First-principles data

GGA-PBE predicts that the (001) facet of baddeleyite-type TaNO (film thickness 7.7 Å) has a theoretical band gap of 1.9 eV. As measured, bulk TaNO (P21/c) has a band gap of 2.4 eV (powder, diffuse reflectance).

r2SCAN+D4 predicts that an atomically thin sheet of Ga2In6Se3S5 (remark: doubtful) has an electron affinity of 4.1 eV.

HSE06@PBE gives the (010) surface of Be3ZnO4 (Amm2) (17.0 Å film) an ionization energy of 7.9 eV.

BLYP gives the (010) facet of PtRu2 (Immm) (film thickness 7.6 Å) a density of states within about 0.2 eV of the Fermi level of 1.480 states/eV per atom.